Computed values

r²SCAN predicts that Cu₂MnAl Heusler alloy (space group Fm3̄m) has a magnetic moment per atom of 0.94 μB/atom. In the lab, it shows a saturation moment per atom of 0.9 μB (single crystal, 4 K, vibrating sample magnetometer).
r²SCAN+U predicts that F11 Mn1 Na1 Pb2 (space group C2/m) has a magnetic moment per atom of 0.00 μB/atom.